DFT results

NaScZn4As4 (P2/m) by PBEsol (remark: without LO-TO splitting) => highest phonon wavenumber at q = 0 (without LO–TO splitting) 232 cm^-1
WSnTe₈ (P422) by PBE => ΔH_f 0.05 eV/atom
orthorhombic silicon diselenide, +3% biaxial strain in the (100) plane, other dimensions held by r2SCAN+D3(BJ) (remark: without LO-TO splitting) => highest phonon wavenumber at q = 0 (without LO–TO splitting) 497 cm^-1; vs experiment: unstrained SiSe2 (bulk chain structure of edge-sharing tetrahedra, Ibam): highest zone-centre phonon = 515 cm⁻¹ (Raman)
PbSi2C3 (Imm2), +1.6% uniaxial strain along [010] by PBE => distance from carbon to the furthest atom in its first coordination sphere 1.947 angstrom, average transverse strain -0.286 %
ZnPbSSe (R3m) by PBE => effective mass of electrons 0.48 mₑ
Ni₃Pd₃CoMn (P4̄m2) by PBEsol => net spin moment 1.05 Bohr magnetons per atom
ordered Al₀.₇₅In₀.₂₅P (P4̄3m), +1% uniaxial strain along [001] by PBEsol => frequency of the lowest Γ-point optical mode (negative values denote imaginary frequencies) 91.68 cm^-1
ordered Sn₀.₆₂₅Ge₀.₃₇₅O (Imm2), +2.25% biaxial strain in the (001) plane, other dimensions held by LDA => calculated smallest valence-to-conduction band gap at the same k-point 0.911 eV
BiP (P63mc) by PBEsol => ΔH_f 0.24 eV/atom
LaThRu6B4 (P6/mmm), -2% biaxial strain in the (10-10) plane by PBEsol => average volume per atom 13.0 A^3/atom
lanthanum oxychloride (LaOCl), two-dimensional (2D) nanosheet by PBE => in-plane ⟨Y_2D⟩ 89.21 N/m
ZrSn2PtSe8 (C2/m), +1.5% shear strain between [001] and [010] by PBE0 => calculated smallest valence-to-conduction band gap at the same k-point 1.400 eV
ordered Sn₁.₅Si₃.₅C (P3m1), at 2 GPa by PBEsol => density of states N(E) averaged over approximately E_F ± 0.4 eV 0.225 states/eV per atom
BaSrO2 (R-3m) by AM05 => density of states N(E) averaged over approximately E_F ± 0.2 eV 0.703 states/eV per atom, Fermi-surface average of v_F 1.784 10⁵ m/s
Cd2SSe (R3m) by MS2 => calculated smallest valence-to-conduction band gap at the same k-point 1.093 eV
CaZnCl4, sheet, +3% biaxial strain in its plane by PBE+D4 => E_strain 9.139 meV atom⁻¹, mean normal membrane stress (tension positive) 1.108 N/m